First-principles data

rock-salt LaS (space group Fm-3m, #225), (001) plane strained biaxially by +2% by DFT-PBEsol -> mean atomic volume 25.3 Å³/atom [experiment: unstrained LaS (Fm-3m): volume 25.08 Å³/atom (diffraction)]
antifluorite Rb2S, under 4 GPa by PET-OMat-S (machine-learned potential) -> mean atomic volume 33.7 Å³/atom [experiment: Rb2S (Fm-3m) at ambient pressure: volume 37.31 Å³/atom (diffraction)]
tetragonal B2AsN (space group P-4m2, #115) by DFT-PBE -> mean atomic volume 9.7 Å³/atom
Na2MgZnAs2 (space group P-4m2) by PET-OMAD-S (machine-learned potential) -> mean atomic volume 21.2 Å³/atom